{"formula": "ordered Cd0.5Zn0.5Te", "sg": "P-4m2", "xc": "PET-OMAD-S (machine-learned potential)", "shear modulus (VRH average) [GPa]": 18.05, "modulus of elasticity (Hill average) [GPa]": 47.45, "c11 [GPa]": 70.81, "c12 [GPa]": 20.07, "c13 [GPa]": 35.76, "c33 [GPa]": 59.38}
{"formula": "Ga6P4SbAs", "sg": "Cm", "xc": "GFN1-xTB (tight binding)", "shear modulus (VRH average) [GPa]": 33.83, "modulus of elasticity (Hill average) [GPa]": 86.51, "ν (Hill average)": 0.279, "empirically estimated Vickers hardness [GPa]": 5.109, "longitudinal sound velocity v_l (polycrystalline) [km/s]": 5.046, "transverse acoustic velocity v_T in polycrystalline form [km/s]": 2.796}
{"formula": "ordered Cd0.5Hg0.5MnS2", "sg": "P3m1", "xc": "PET-OMat-S (machine-learned potential)", "remark": "not the ground state", "shear modulus (VRH average) [GPa]": 16.98, "modulus of elasticity (Hill average) [GPa]": 46.31, "c11 [GPa]": 80.71, "c12 [GPa]": 47.61, "c13 [GPa]": 40.66, "c33 [GPa]": 89.01}
{"formula": "PbSrGe2O6", "sg": "P4/mmm", "case": "on the lattice of BaSrGe2O6", "xc": "SevenNet-0 (machine-learned potential)", "shear modulus (VRH average) [GPa]": 85.20, "modulus of elasticity (Hill average) [GPa]": 210.6, "c11 [GPa]": 213.1, "c12 [GPa]": 92.95, "c13 [GPa]": 93.07, "c33 [GPa]": 211.4}
{"formula": "2H-Si0.5Ge0.5", "xc": "SevenNet-0 (machine-learned potential)", "shear modulus (VRH average) [GPa]": 32.42, "modulus of elasticity (Hill average) [GPa]": 85.29, "c11 [GPa]": 117.0, "c12 [GPa]": 55.49, "c13 [GPa]": 52.13, "c33 [GPa]": 142.4}
{"formula": "GeS", "sg": "Fm-3m", "case": "on the lattice of GeSe", "xc": "rev-vdW-DF2", "shear modulus (VRH average) [GPa]": 36.65, "modulus of elasticity (Hill average) [GPa]": 83.29, "c11 [GPa]": 100.3, "c12 [GPa]": 7.09, "c44 [GPa]": 31.20}
{"formula": "Fe5Co2Ni3", "sg": "P2/m", "xc": "PET-OMat-S (machine-learned potential)", "shear modulus (VRH average) [GPa]": 59.19, "modulus of elasticity (Hill average) [GPa]": 157.6, "ν (Hill average)": 0.332, "longitudinal sound velocity v_l (polycrystalline) [km/s]": 5.264, "transverse acoustic velocity v_T in polycrystalline form [km/s]": 2.643, "elastic Debye temperature θ_D [K]": 394.0}
{"formula": "TiTaGe2", "sg": "R-3m", "xc": "MACE-MPA-0 (machine-learned potential)", "shear modulus (VRH average) [GPa]": 60.66, "modulus of elasticity (Hill average) [GPa]": 159.4, "c11 [GPa]": 223.0, "c12 [GPa]": 83.64, "c13 [GPa]": 122.2, "c33 [GPa]": 180.9}
{"formula": "ZrWC2", "sg": "P-6m2", "xc": "SevenNet-0 (machine-learned potential)", "shear modulus (VRH average) [GPa]": 94.93, "modulus of elasticity (Hill average) [GPa]": 253.8, "c11 [GPa]": 343.9, "c12 [GPa]": 168.4, "c13 [GPa]": 196.6, "c33 [GPa]": 607.4}
{"formula": "Mn5Co4Pd", "sg": "P4/mmm", "xc": "PET-OMat-S (machine-learned potential)", "shear modulus (VRH average) [GPa]": 78.76, "modulus of elasticity (Hill average) [GPa]": 207.4, "c11 [GPa]": 249.5, "c12 [GPa]": 126.2, "c13 [GPa]": 169.8, "c33 [GPa]": 295.0}
{"formula": "NbTaW2", "sg": "P4/mmm", "xc": "SevenNet-0 (machine-learned potential)", "shear modulus (VRH average) [GPa]": 44.50, "modulus of elasticity (Hill average) [GPa]": 126.1, "c11 [GPa]": 310.8, "c12 [GPa]": 219.7, "c13 [GPa]": 224.3, "c33 [GPa]": 307.6}
{"formula": "La2YScO6", "sg": "Pm", "xc": "PBE", "shear modulus (VRH average) [GPa]": 28.30, "modulus of elasticity (Hill average) [GPa]": 72.96}
{"formula": "Pb2HfTaO6", "sg": "Fm-3m", "xc": "MACE-MPA-0 (machine-learned potential)", "shear modulus (VRH average) [GPa]": 60.70, "modulus of elasticity (Hill average) [GPa]": 161.5, "c11 [GPa]": 276.5, "c12 [GPa]": 99.04, "c44 [GPa]": 46.89, "ν (Hill average)": 0.330}
{"formula": "Pt3Co5Si8", "sg": "Cm", "xc": "PET-OMat-S (machine-learned potential)", "shear modulus (VRH average) [GPa]": 78.75, "modulus of elasticity (Hill average) [GPa]": 206.7}
{"formula": "yttrium tantalate", "sg": "Cmmm", "xc": "MACE-MPA-0 (machine-learned potential)", "shear modulus (VRH average) [GPa]": 75.10, "modulus of elasticity (Hill average) [GPa]": 196.5, "ν (Hill average)": 0.308, "longitudinal sound velocity v_l (polycrystalline) [km/s]": 6.314, "transverse acoustic velocity v_T in polycrystalline form [km/s]": 3.324, "elastic Debye temperature θ_D [K]": 463.7, "experiment": "YTaO4 (P2/c): Young's modulus = 182 GPa (film, nanoindentation)"}
{"formula": "AlScInN3", "sg": "C2/m", "case": "C2 site ordering, fraction of unlike pairs = 57%", "xc": "PET-OMat-S (machine-learned potential)", "shear modulus (VRH average) [GPa]": 117.1, "modulus of elasticity (Hill average) [GPa]": 293.6, "max. Γ phonon freq. (computed cell) [cm⁻¹]": 629.1, "energy per atom referenced to the Imm2 atomic arrangement [meV per atom]": -14.09}
{"formula": "Ga6N5As", "sg": "Cm", "xc": "PET-OMat-S (machine-learned potential)", "shear modulus (VRH average) [GPa]": 75.09, "modulus of elasticity (Hill average) [GPa]": 188.7, "ν (Hill average)": 0.256, "empirically estimated Vickers hardness [GPa]": 11.34, "longitudinal sound velocity v_l (polycrystalline) [km/s]": 6.264, "transverse acoustic velocity v_T in polycrystalline form [km/s]": 3.586}
{"formula": "ZrCd2", "sg": "Fd-3m", "case": "at the lattice parameters of ZrZn2", "xc": "PET-OMat-S (machine-learned potential)", "shear modulus (VRH average) [GPa]": 96.15, "modulus of elasticity (Hill average) [GPa]": 255.7, "c11 [GPa]": 374.9, "c12 [GPa]": 187.5, "c44 [GPa]": 97.80, "ν (Hill average)": 0.330}
{"formula": "B2NP", "sg": "P3m1", "xc": "PBEsol", "shear modulus (VRH average) [GPa]": 192.6, "modulus of elasticity (Hill average) [GPa]": 449.2, "c11 [GPa]": 468.7, "c12 [GPa]": 93.30, "c13 [GPa]": 61.43, "c33 [GPa]": 664.0}
{"formula": "zinc chromite", "sg": "I4_1/amd", "xc": "PET-OMat-S (machine-learned potential)", "remark": "doubtful", "shear modulus (VRH average) [GPa]": 85.32, "modulus of elasticity (Hill average) [GPa]": 219.7, "ν (Hill average)": 0.288, "longitudinal sound velocity v_l (polycrystalline) [km/s]": 7.507, "transverse acoustic velocity v_T in polycrystalline form [km/s]": 4.098, "elastic Debye temperature θ_D [K]": 613.8}
{"formula": "Ba6GaN5", "sg": "P6_3/mcm", "xc": "r2SCAN+D3(BJ)", "shear modulus (VRH average) [GPa]": 14.25, "modulus of elasticity (Hill average) [GPa]": 39.49, "c11 [GPa]": 89.19, "c12 [GPa]": 53.12, "c13 [GPa]": 31.36, "c33 [GPa]": 109.2}
{"formula": "LiRuN", "sg": "P6_3mc", "xc": "SevenNet-0 (machine-learned potential)", "shear modulus (VRH average) [GPa]": 12.43, "modulus of elasticity (Hill average) [GPa]": 34.20, "c11 [GPa]": 125.0, "c12 [GPa]": 69.20, "c13 [GPa]": 35.79, "c33 [GPa]": 30.07}
{"formula": "NiAgCu", "sg": "P3m1", "xc": "EAM (force field)", "shear modulus (VRH average) [GPa]": 29.87, "modulus of elasticity (Hill average) [GPa]": 82.60, "c11 [GPa]": 167.2, "c12 [GPa]": 93.94, "c13 [GPa]": 86.16, "c33 [GPa]": 188.6}
{"formula": "ordered Mg0.2Hg0.2Cd0.6S", "sg": "R3m", "xc": "PET-OMat-S (machine-learned potential)", "shear modulus (VRH average) [GPa]": 17.55, "modulus of elasticity (Hill average) [GPa]": 47.41, "ν (Hill average)": 0.351, "longitudinal sound velocity v_l (polycrystalline) [km/s]": 4.043, "transverse acoustic velocity v_T in polycrystalline form [km/s]": 1.939, "elastic Debye temperature θ_D [K]": 219.9}